Computed values

PBEsol gives SnHgAgCuTe<sub>4</sub> (C2) a volume of 31 A^3/atom.
PET-MAD-S 1.6 (machine-learned potential) predicts that Ta2Nb5Pd (I4/mmm) has a volume of 18 A^3/atom.
r2SCAN+D3(BJ) gives strontium thallium oxide (SrTl<sub>2</sub>O<sub>2</sub>) (R-3m) a volume of 21 A^3/atom.
r2SCAN predicts that MgZr3Ru4 (C2/m) has a volume of 17 A^3/atom.
r2SCAN predicts that Y<sub>6</sub>AsP<sub>4</sub>Bi (C2/m) has a volume of 25 A^3/atom.
PBEsol predicts that HfY<sub>4</sub>CN<sub>4</sub> (I4/m) has a volume of 14 A^3/atom.
rVV10 predicts that LaFAt<sub>2</sub> (R3m) has a volume of 33 A^3/atom.
rev-vdW-DF2 gives zirconium platinum sulfide (Zr<sub>2</sub>PtS<sub>6</sub>) (C2/m) a volume of 22 A^3/atom.
PET-MAD-S 1.6 (machine-learned potential) predicts that InAl2PSb2 (P3m1) has a volume of 28 A^3/atom.
SevenNet-l3i5 (machine-learned potential) predicts that In<sub>2</sub>AuCu<sub>3</sub>Ir<sub>2</sub>Sc<sub>8</sub> (Pm) has a volume of 19 A^3/atom.
r2SCAN+D3(BJ) gives scandium zirconium nitride (ScZr<sub>5</sub>N<sub>6</sub>) (C2/m) a volume of 12 A^3/atom.
HSE06+D3(BJ) predicts that mercury vanadium oxide (HgVO<sub>3</sub>) (P-1) has a volume of 14 A^3/atom.
PET-OMAD-S (machine-learned potential) gives intermetallic La<sub>7</sub>YHf<sub>6</sub> (Amm2) a volume of 28 A^3/atom.
r2SCAN+SOC gives intermetallic Ru<sub>2</sub>InPb<sub>3</sub> (Fmmm) a volume of 23 A^3/atom.
PBEsol predicts that bismuth indium sulfide (Bi<sub>3</sub>InS<sub>6</sub>) (P2<sub>1</sub>/m) has a volume of 24 A^3/atom.
PET-OMAD-S (machine-learned potential) gives WTaSiC<sub>3</sub> (Cm) a volume of 12 A^3/atom.
EAM (force field) predicts that intermetallic CoNi<sub>4</sub>Cu<sub>2</sub> (C2/m) has a volume of 11 A^3/atom.
PET-OMat-S (machine-learned potential) gives MnCo2Pb (Fm-3m) a volume of 14 A^3/atom.
PBEsol gives W3GeSi5 (I4mm) a volume of 14 A^3/atom.
PET-OMat-S (machine-learned potential) predicts that intermetallic PtNi<sub>6</sub> (R-3) has a volume of 12 A^3/atom.
r2SCAN gives Bi<sub>3</sub>Y<sub>6</sub>TeSe<sub>2</sub> (C2/m) a volume of 29 A^3/atom.
r2SCAN gives ordered BeSe<sub>0.5</sub>Te<sub>0.5</sub> (I-42d) a volume of 20 A^3/atom.
r2SCAN gives scandium selenide (Sc<sub>3</sub>Se) (Cmcm) a volume of 21 A^3/atom.
r2SCAN predicts that RuFeHfSr<sub>3</sub>O<sub>9</sub> (P3m1) has a volume of 12 A^3/atom.
In the lab, CaAuSb (P63/mmc) shows a volume of 23.85 Å³/atom (diffraction). r2SCAN predicts that calcium gold antimonide (CaAuSb) (P6<sub>3</sub>mc) has a volume of 25 A^3/atom.
PBEsol predicts that intermetallic RuRh<sub>3</sub> (Pm-3m) has a volume of 13 A^3/atom.
HSE06 gives PtCs<sub>2</sub>F<sub>4</sub>Cl<sub>2</sub> (I4/mmm) a volume of 24 A^3/atom.
rev-vdW-DF2 predicts that intermetallic LaPt (Fm-3m) has a volume of 27 A^3/atom.
PET-OMAD-S (machine-learned potential) predicts that intermetallic Cu<sub>2</sub>Al (P-3m1) has a volume of 12 A^3/atom.
r2SCAN gives orthorhombic CuAgGa4As2Te4 (C222) a volume of 27 A^3/atom.
PBEsol predicts that In2GeS (I-42d) has a volume of 28 A^3/atom.
When Cu3Sn (Cmcm) is measured, the volume is 14.27 Å³/atom (293 K, diffraction). PBEsol gives intermetallic Cu<sub>3</sub>Sn (P6<sub>3</sub>/mmc) a volume of 14 A^3/atom.